Computed values

## LuIn2Al in P4/mmm, No. 123
HSE06 results
computed energy gap: 0.0 eV

## A15 V3Pt, +2.4% biaxial strain in the (001) plane, other dimensions held
MEAM (force field) results
remark: without LO-TO splitting
top zone-centre optical mode: 245 1/cm

## Sr2PbSnO6 in P2_1/c, No. 14
r2SCAN results
direction-averaged hole mass mh (harmonic mean): 2.180 m₀

## SrAlF6 in Fm-3m, No. 225
r2SCAN+D3(BJ) results
computed energy gap: 0.0 eV

## Hg6S3Se2Te in P31m, No. 157
PET-OMat-S (machine-learned potential) results
remark: without LO-TO splitting
top zone-centre optical mode: 226 1/cm

## RbCuSe in P6_3/mmc, No. 194
r2SCAN results
minimum optical phonon frequency ω_min at the Γ point (imaginary modes negative): 58.35 1/cm

## Cs4BeBi2 in R-3m, No. 166
r2SCAN results
electron effective mass m*: 0.27 m₀

## NiAlP in F-43m, No. 216
LDA results
E_form: -0.6 eV atom⁻¹

## Ti2NbGa in Fm-3m, No. 225
PBEsol results
Debye temperature from elastic constants: 394.9 K

## Fr6S2IBr in P-6m2
HSE12 results
computed energy gap: 2.6 eV

## BeCdSe2 in Cm, at 1.5 GPa
r2SCAN results
volume per atom: 22 A^3/atom

## Sn3Si2 in Imm2, No. 44
SCAN results
DOS within ~0.2 eV of EF: 0.040 states/eV per atom

## CuAgS in C2/m, No. 12
vdW-DF-C09 results
DOS within ~0.4 eV of EF: 0.245 states/eV per atom

## Sr3Zn in P4/mmm
r2SCAN+SOC results
volume per atom: 42 A^3/atom

## Ti2PdAg in Fm-3m, No. 225, on the lattice of Sc2PdAg
r2SCAN+rVV10 results
computed energy gap: 0.0 eV

## Ti4Zr in I4/m, No. 87
HSE06 results
remark: without LO-TO splitting
top zone-centre optical mode: 241 1/cm

## half-Heusler VFeSb, +0.5% uniaxial strain along [001]
GW (G₀W₀@PBEsol) results
computed direct band gap: 0.949 eV

## Zr2CrAu in Fm-3m, on the lattice of Zr2MoAu
LDA (VWN) results
DOS within ~0.2 eV of EF: 1.097 states/eV per atom
Fermi-surface average of vF: 2.663 10⁵ m/s
largest local spin magnetic moment μ_spin: 0.000 Bohr magnetons

## Na2CuNbS4 in I-42m
PBEsol results
single-crystal elastic constant C11: 49.74 GPa
single-crystal elastic constant C12: 34.79 GPa
single-crystal elastic constant C13: 33.17 GPa
single-crystal elastic constant C33: 63.90 GPa
single-crystal elastic constant C44: -4.27 GPa

## CuAu-ordered copper indium sulfide, +1% biaxial strain in the (001) plane
r2SCAN+D3(BJ) results
volume per atom: 21 A^3/atom
experimental value: unstrained CuInS2 (I-42d): volume 21.20 Å³/atom (diffraction)

## NbWGeC3 in P3m1, No. 156
r2SCAN results
E_form: 0.4 eV atom⁻¹

## Hf3N4 in C2/m, -1.5% biaxial strain in the (001) plane
PET-OMat-S (machine-learned potential) results
volume per atom: 13 A^3/atom
experimental value: unstrained Hf3N4 (I-43d): volume 10.75 Å³/atom (diffraction)

## Sc2HfIr2 in P-3m1, No. 164
PET-MAD-S 1.6 (machine-learned potential) results
volume per atom: 20 A^3/atom

## VCuNi in P-6m2, No. 187, on the lattice of VPtNi
vdW-DF results
remark: doubtful
largest local spin magnetic moment μ_spin: 0.001 Bohr magnetons

## CsZnAs in P-6m2
r2SCAN results
volume per atom: 31 A^3/atom

## ZrNbAlGa3 in R3m
r2SCAN results
DOS within ~0.4 eV of EF: 0.349 states/eV per atom
Γ-point frequency of the computational cell's topmost phonon branch: 420.6 1/cm
excess enthalpy over a mechanical mixture of F-43m ZrNbAl4 and F-43m ZrNbGa4: -26.52 meV atom⁻¹

## SrAgGa3 in Fmm2
SOGGA results
volume per atom: 21 A^3/atom

## V5Ga in Cmmm, No. 65
optB86b-vdW results
remark: doubtful: it includes the strain energy of another functional's geometry
E_form: -0.1 eV atom⁻¹

## K4H2O2BrCl in Pm, No. 6
SevenNet-l3i5 (machine-learned potential) results
remark: without LO-TO splitting
top zone-centre optical mode: 3648 1/cm

## CsLiMgO2 in C2/m, No. 12
GW (G₀W₀@HSE06) results
computed direct band gap: 5.941 eV

## Rb2KNaAu4Se2S2 in Imm2, No. 44
PBEsol results
direction-averaged hole mass mh (harmonic mean): 0.807 m₀
Γ-point frequency of the computational cell's topmost phonon branch: 336.2 1/cm

## 8H-SiC in P63mc, +3% uniaxial strain along [1-100]
Tersoff (force field) results
volume per atom: 11 A^3/atom
experimental value: unstrained SiC (8-layer polytype, P63mc): volume 10.34 Å³/atom (diffraction)